Calculated properties

compound; space group; case; measured; method; remark; result
MgCdZn2O4; P2/m; -; -; DFT (r2SCAN); -; "unit-cell edge length a 5.353 Å; b lattice parameter 3.091 Å; c 5.392 Å"
tetragonal MgGa₂SiN₄ (1 0 0); I-42m; 9.1 Å film; -; PBEsol+D3(BJ); doubtful: it includes the strain energy of another functional's geometry; surface energy per unit area 3.8 J/m2
monoclinic YAu₃Ga₂ (1 0 0); C2/m; 15.2 Å film; -; DFT (PBEsol); -; work function Φ 4.6 eV
cubic BaZrO3; Pm-3m; H substituting for O, 1 in 24; -; DFT (PBEsol); doubtful; "total spin moment ms of the cell 0.225 μ_B; largest atomic spin magnetic moment 0.022 μ_B"
trigonal Ca₉Bi₃N₂; P-3m1; neutral nitrogen-site vacancy (V_N), 28-atom cell, from the pure elements; -; BLYP; doubtful: it includes the strain energy of another functional's geometry; E_f 4.0 eV
MnCr₂TaO₈; -; (010) film, about 10 Å thick (on the ordered crystal's own axes); -; DFT (PBEsol); not the ground state; work function Φ 6.0 eV
rhombohedral BaSr₂Cu; R3m; neutral strontium-site vacancy (V_Sr) (site 2 of 2), 28-atom cell; -; DFT (r2SCAN); -; electronic density of states near the Fermi level (within about 0.4 eV) 1.013 states/eV per atom
chalcopyrite MgSiP2; I-42d; Cd substituting for Mg, 1 in 16; undoped MgSiP2 (chalcopyrite, I-42d): band gap 2.34 eV (UV-vis-NIR transmittance); DFT (r2SCAN); -; "calculated largest eigenvalue gap in the neighborhood of the Fermi level 1.611 eV; calculated energy gap between occupied and unoccupied states 1.611 eV"
rhombohedral Na₂TlSbI₆; R3; neutral iodine-site vacancy (V_I) (site 2 of 2), 30-atom cell; -; AM05; -; "total spin moment ms of the cell 1 μ_B; largest atomic spin magnetic moment 0.388 μ_B"
trigonal Sr₂Ni₄GeSi; P-3m1; -; -; DFT (r2SCAN); -; atomic volume 19 Å³ per atom
monoclinic Ti₅MnIr₆ (0 0 1); P2/m; 19.8 Å film; -; DFT (PBEsol); not the ground state; net magnetization 0.3 μB/atom
CdI2-type VBr2; P-3m1; sheet, 4 layers; -; DFT-LDA; not the ground state; VBM depth below vacuum 4.6 eV
orthorhombic Y₃GaSi₃ (1 0 0); Imm2; 9.7 Å film; -; DFT (r2SCAN); -; work function Φ 3.7 eV
Cu6SnO8; Fm-3m; -; -; MS-B86bl; -; electronic density of states near the Fermi level (within about 0.4 eV) 0.427 states/eV per atom
Ti3Pt2NiSi3; P3m1; -; -; PET-OMat-S (machine-learned potential); -; B0 158 GPa
monoclinic Pt₂NiCu₂Al₇; Cm; -; -; DFT (r2SCAN); -; "electronic density of states near the Fermi level (within about 0.4 eV) 0.397 states/eV per atom; Voigt–Reuss–Hill shear modulus 32.47 GPa; Hill Young's modulus EH 89.67 GPa; polycrystalline Poisson's ratio ν (Hill average) 0.381"
orthorhombic Nb₄W₂SiGe₃; Amm2; -; -; DFT (r2SCAN); -; "transverse wave speed cT in a polycrystalline solid 3.307 km s⁻¹; θD from elastic constants 435.5 K"
MgZnSSe; Cm; P substituting for Se (next to 4 Zn), 11.1% P; -; mTASK; doubtful; total spin moment ms of the cell 0.989 μ_B
cubic Ag₄BiSb; F-43m; germanium-on-bismuth substitution (Ge_Bi), 1 in 4; -; DFT-LDA; doubtful: it includes the strain energy of another functional's geometry; ΔE_sub 0.7 eV
Ti₂NbSb; -; (110) film, about 10 Å thick (on the ordered crystal's own axes), with P for the outermost Sb; -; hybrid DFT (HSE06); -; work function Φ 4.0 eV
tetragonal CaMgBi (1 0 0); I4/mmm; 6.8 Å film; -; DFT (r2SCAN); -; work function Φ 3.6 eV
monoclinic GeO₂; -; -; GeO2 (rutile, P42/mnm): band gap 4.68 eV; hybrid DFT (HSE06); -; calculated band gap 4.1 eV
rhombohedral Y₃Se₂ (11-20); R-3m; 7.8 Å film; -; PET-OMAD-S (machine-learned potential); -; surface energy per unit area 1.0 J/m2
LuSc3CS3; Amm2; -; -; DFT (r2SCAN); -; "ρ_calc 5.069 g cm⁻³; mean nearest-neighbor separation 2.462 Å; unit-cell edge length a 3.596 Å; b lattice parameter 10.35 Å; c 7.360 Å; mean separation ⟨d⟩ between scandium and its 6 closest neighbors 2.577 Å"